LiYF4 (I41/a, no. 88); GGA-PBE; bulk modulus B 78 GPa [experimental value: bulk modulus 81 GPa (Voigt average of ultrasonic elastic constants)]